{"compound": "L10 NiFe", "space_group": "P4/mmm, #123", "method": "CHGNet 0.3.0 (machine-learned potential)", "volume per atom [A^3/atom]": 11, "experiment": "volume = 11.49 Å³/atom (diffraction)"}
{"compound": "AgSe", "space_group": "Cccm", "method": "LDA", "density [g/cc]": 6.463, "average nearest-neighbor distance ⟨dNN⟩ [Å]": 2.532, "cell length b [Å]": 5.798, "lattice parameter c [Å]": 6.642, "min. NN distance for Ag [Å]": 2.532}
{"compound": "HgSiN2", "space_group": "P3m1", "system": "at 10 GPa", "method": "PBE", "calculated Eg [eV]": 0.0}
{"compound": "YScTa2O8", "space_group": "P2, #3", "system": "[010] axis strained uniaxially by -0.8%", "method": "PBEsol", "remark": "doubtful", "harmonic mean of the directional hole effective masses [m0]": 2.148}
{"compound": "YS (yttrium monosulphide)", "space_group": "Fm-3m, #225", "system": "same cell size and shape as LaS", "method": "r2SCAN", "electronic DOS in a window of about ±0.2 eV centered on the Fermi energy [states/eV per atom]": 0.574, "average electron speed at the Fermi level [10⁵ m/s]": 7.212}
{"compound": "NbMoO4", "space_group": "C2/m, #12", "system": "(010) in-plane biaxial strain of -2.4%", "method": "LDA", "electronic DOS in a window of about ±0.4 eV centered on the Fermi energy [states/eV per atom]": 0.254}
{"compound": "Hf3NbSe8", "space_group": "C2/m, #12", "method": "PBE", "remark": "doubtful: it includes the strain energy of another functional's geometry", "ΔHf [eV atom⁻¹]": -1.0}
{"compound": "O1-cobalt(IV) oxide", "space_group": "P-3m1, #164", "method": "LDA", "electronic DOS in a window of about ±0.2 eV centered on the Fermi energy [states/eV per atom]": 0.915, "average electron speed at the Fermi level [10⁵ m/s]": 1.603, "spin polarization near the Fermi level [%]": -37.40, "maximum atom-resolved spin moment [μ_B]": 0.475}
{"compound": "CeRu2Si2", "space_group": "I4/mmm, #139", "system": "(001) in-plane biaxial strain of -1%", "method": "PBE", "energy difference ΔE with respect to the unstrained lattice [meV atom⁻¹]": 3.393, "mean biaxial stress (tension positive) [GPa]": -2.913}
{"compound": "Si2GeO6", "space_group": "C2, #5", "method": "PBE", "remark": "doubtful", "harmonic mean of the directional hole effective masses [m0]": 3.464}
{"compound": "Sn6C5Ge", "space_group": "P3m1, #156", "system": "at a pressure of 2 GPa", "method": "LDA", "volume per atom [A^3/atom]": 17}
{"compound": "Cd2SSe", "space_group": "R3m, #160", "system": "(0001) in-plane biaxial strain of +1%", "method": "HSE06@PBE", "calculated lowest direct bandgap [eV]": 1.546}
{"compound": "Ga2AlAs2Sb", "space_group": "Cm", "method": "r2SCAN", "remark": "doubtful: it includes the strain energy of another functional's geometry", "ΔHf [eV atom⁻¹]": -0.4}
{"compound": "Zr2CP", "space_group": "P4/mmm, #123", "method": "LDA", "remark": "doubtful: it includes the strain energy of another functional's geometry", "ΔHf [eV atom⁻¹]": -0.9}
{"compound": "RbLiSO", "space_group": "P3m1, #156", "method": "LAK", "ΔHf [eV atom⁻¹]": -1.1}
{"compound": "tungstenite (tungsten disulphide)", "space_group": "P63/mmc, #194", "method": "HSE06", "calculated Eg [eV]": 1.5, "experiment": "band gap = 1.4 eV (layered van der Waals crystal, 300 K, ionic liquid-gated ambipolar transistor transfer curves)"}
{"compound": "Sn2Ge3S2Te3", "space_group": "Cm, #8", "system": "[010] axis strained uniaxially by -2.4%", "method": "r2SCAN", "energy difference ΔE with respect to the unstrained lattice [meV atom⁻¹]": 2.794, "uniaxial stress σ (positive in tension) [GPa]": -1.319}
{"compound": "SnO (stannous oxide)", "system": "atomically thin sheet", "method": "PBE", "conduction band minimum below the vacuum level [eV]": 2.4}
{"compound": "PtPd3Ge2Si2", "space_group": "Pm", "system": "+6.75% shear strain between [010] and [001]", "method": "revTPSS", "electronic DOS in a window of about ±0.2 eV centered on the Fermi energy [states/eV per atom]": 0.274}
{"compound": "Cd4MnO5", "space_group": "C2/m, #12", "method": "PBE+U", "maximum atom-resolved spin moment [μ_B]": 4.610}
{"compound": "Cd6S2Se3Te", "space_group": "P3m1", "method": "PBEsol", "remark": "without LO-TO splitting", "top zone-centre optical mode [1/cm]": 285}
{"compound": "Mg2Cd3ZnTe6", "space_group": "C222, #21", "system": "[100] axis strained uniaxially by +0.5%", "method": "HSE06@PBE", "calculated lowest direct bandgap [eV]": 1.980}
{"compound": "In2GaAl3As6", "space_group": "Cm, #8", "method": "LDA", "volume per atom [A^3/atom]": 24}
{"compound": "Mg2Cd3O5", "space_group": "I-4m2, #119", "system": "same cell size and shape as Mg2Zn3O5", "method": "PBEsol", "calculated Eg [eV]": 0.4}
{"compound": "Cu6S2HCl", "space_group": "C2, #5", "method": "PBE+D4", "remark": "doubtful", "harmonic mean of the directional hole effective masses [m0]": 1.020}
{"compound": "CdZnS2", "space_group": "P3m1, #156", "method": "Stillinger-Weber (force field)", "volume per atom [A^3/atom]": 22}
{"compound": "VWC2", "space_group": "P-6m2, #187", "system": "sheared by +6.75% between the [1-100] and [0001] axes", "method": "PBE", "remark": "doubtful: it includes the strain energy of another functional's geometry", "energy difference ΔE with respect to the unstrained lattice [meV atom⁻¹]": 21.67}
{"compound": "Li3Mn3SbO8", "space_group": "C2/m, #12", "system": "(001) in-plane biaxial strain of +1.2%", "method": "PBE+U", "net magnetization [Bohr magnetons per atom]": 0.2}
{"compound": "Nb2TiWO8", "space_group": "Cm, #8", "method": "PET-OMat-S (machine-learned potential)", "volume per atom [A^3/atom]": 14}
{"compound": "KLaHf2O6", "space_group": "Amm2", "method": "MACE-MPA-0 (machine-learned potential)", "lowest optical-branch frequency at the BZ center (negative for an imaginary mode) [1/cm]": -30.93}
{"compound": "KScO2", "space_group": "R-3m", "system": "+3% uniaxial strain along [1-100], other dimensions held", "method": "PBE", "calculated lowest direct bandgap [eV]": 4.067}
{"compound": "Ba3Ir2NiO9", "space_group": "P63/mmc, #194", "method": "r2SCAN", "net magnetization [Bohr magnetons per atom]": 0.0}